Computed values

Task: estimate the BLYP result for Fe2S3 in P-31c (remark: doubtful: it includes the strain energy of another functional's geometry).
Answer: formation energy -0.33 eV/atom

Q: What does HSE06 give for Cd5Hg2Se7 in R3m?
A: The lattice constant a is 4.353 Å, the lattice constant c is 74.60 Å, the density is 6.168 g/cm³ and the mean distance to the nearest neighbour is 2.664 Å.

Q: What does PBEsol give for NiTl2F6 in P-3m1 (lattice parameters set to PdTl2F6 values)?
A: The elastic constant C11 is 30.37 GPa, the elastic constant C12 is 16.81 GPa, the elastic constant C13 is 2.21 GPa, the elastic constant C33 is 19.30 GPa and the elastic constant C44 is 0.43 GPa.

Q: What does BEEF-vdW give for Ti5Ni6Cu in Immm?
A: The density of states within about 0.4 eV of the Fermi level is 1.064 states/eV per atom.

Q: What does r2SCAN give for AgCuO2 in P21/c?
A: The shortest distance from Cu to its first shell of neighbours is 1.864 Å and the longest distance from Cu to its first shell of neighbours is 1.865 Å.

Task: estimate the MS0 result for Cs2KRbTe6 in Cm.
Answer: formation energy -0.84 eV/atom

Task: estimate the HSE06+BSE result for Cs2Rb2AuBr2Cl in P2/m.
Answer: binding energy of the lowest direct exciton 1.982 eV

Task: estimate the PBEsol result for Fe4O5 in Cmcm (remark: not the ground state).
Answer: volume 9.3 Å³/atom
In experiments on it, the volume is 9.94 Å³/atom (diffraction).

Task: estimate the r2SCAN result for Mn2Fe4PdNi5 in Pmm2 (remark: doubtful: it relaxed to a cell whose proportions differ from the given one's by over 8%).
Answer: density of states within about 0.4 eV of the Fermi level 0.588 states/eV per atom, spin polarisation near the Fermi level -50.67 % and largest spin moment on one atom 3.890 μB

Q: What does LDA give for Ru (-0.75% [11-20] uniaxial strain)?
A: The volume is 13.0 Å³/atom.
As measured, unstrained Ru (P63/mmc) has a volume of 13.57 Å³/atom (diffraction).

Task: estimate the HSE06+D3 result for C3S2 in Cmce (+3% shear strain between [100] and [010]).
Answer: theoretical band gap 2.86 eV

Q: What does rVV10 give for VSnSe2Te2 in P2/m (remark: not the ground state)?
A: The density of states within about 0.2 eV of the Fermi level is 0.754 states/eV per atom, the spin polarisation near the Fermi level is 33.90 %, the shear modulus (Hill average) is 11.59 GPa, the Young's modulus (Hill average) is 31.38 GPa, the largest spin moment on one atom is 1.080 μB and the Poisson's ratio (Hill average) is 0.354.

Q: What does LDA give for CSe2 in Pa-3 (P = 1.5 GPa)?
A: The theoretical band gap is 2.20 eV.

Q: What does MEAM (force field) give for Co5Al4 in I4/mmm (biaxially strained by -1.5% in the (001) plane)?
A: The energy relative to the unstrained cell is 4.400 meV/atom and the mean in-plane stress, positive in tension is -3.819 GPa.

Task: estimate the LDA result for ordered AlP0.625As0.375 in Amm2 (remark: doubtful).
Answer: electron effective mass 0.31 m_e

Q: What does r2SCAN give for ordered Sr2.5Ca0.5Al2 in P4/mmm?
A: The volume is 34.5 Å³/atom.

Task: estimate the LDA result for Ba2SrCdTe4 in Imma (Imma site ordering, fraction of unlike pairs = 46%) (remark: doubtful: it includes the strain energy of another functional's geometry).
Answer: formation energy -1.35 eV/atom

Q: What does PET-MAD-S 1.6 (machine-learned potential) give for Hf2Nb2Si3 in C2/m?
A: The lowest optical phonon at the zone centre (negative if imaginary) is 103.4 cm⁻¹.

Q: What does PET-OMat-S (machine-learned potential) give for MnFeGe2 in P4/mmm (lattice parameters set to MnFeSi2 values)?
A: The elastic constant C44 is 119.9 GPa, the Poisson's ratio (Hill average) is 0.336, the longitudinal speed of sound in a polycrystal is 6.915 km/s, the transverse speed of sound in a polycrystal is 3.433 km/s and the elastic Debye temperature is 519.9 K.

Q: What does r2SCAN+rVV10 give for SnZnSSe in P3m1?
A: The electron effective mass is 0.57 m_e.

Task: estimate the PBEsol result for HfAu4Zn in C2/m.
Answer: lowest optical phonon at the zone centre (negative if imaginary) 63.22 cm⁻¹

Q: What does HSE06+D3(BJ) give for C10H6N2O4 in P-1 (P = 1.5 GPa)?
A: The theoretical smallest direct gap is 2.943 eV.

Task: estimate the PBEsol result for AlBiTe in Pnma (remark: doubtful: it relaxed to a cell whose proportions differ from the given one's by over 8%).
Answer: volume 30.5 Å³/atom

Q: What does r2SCAN+D3(BJ) give for Hf2VS6 in R-3 (at 2 GPa) (remark: doubtful)?
A: The extinction coefficient at 589 nm is 1.215.

Task: estimate the r2SCAN result for AgCd2InSe4 in Cm.
Answer: volume 28.5 Å³/atom

Task: estimate the optB88-vdW result for SnPt3Se8 in C2/m.
Answer: formation energy -0.37 eV/atom

Q: What does HSE06 give for LiNbCoAl in P-43m?
A: The theoretical band gap is 0.00 eV.

Task: estimate the PET-OMat-S (machine-learned potential) result for NdNi4Cu in Cmmm (biaxially strained by +1.5% in the (001) plane).
Answer: energy relative to the unstrained cell 4.602 meV/atom and mean in-plane stress, positive in tension 3.391 GPa

Q: What does MACE-MPA-0 (machine-learned potential) give for Ba5Sb2OTe in P4/mmm?
A: The volume is 39.4 Å³/atom.

Task: estimate the PET-OMat-S (machine-learned potential) result for V6RuCo in Pm-3.
Answer: lowest optical phonon at the zone centre (negative if imaginary) 164.7 cm⁻¹

Task: estimate the PBEsol result for TaMo3 in Immm (+1% [001] uniaxial strain).
Answer: density of states within about 0.2 eV of the Fermi level 0.469 states/eV per atom, mean Fermi velocity 7.510 10⁵ m/s, energy relative to the unstrained cell 1.389 meV/atom and uniaxial stress, positive in tension 2.909 GPa

Q: What does PBEsol give for Ru7Al in Fm-3m (shear strain of +4.5% between the [110] and [001] directions) (remark: doubtful)?
A: The density of states within about 0.2 eV of the Fermi level is 1.121 states/eV per atom and the energy relative to the unstrained cell is 15.77 meV/atom.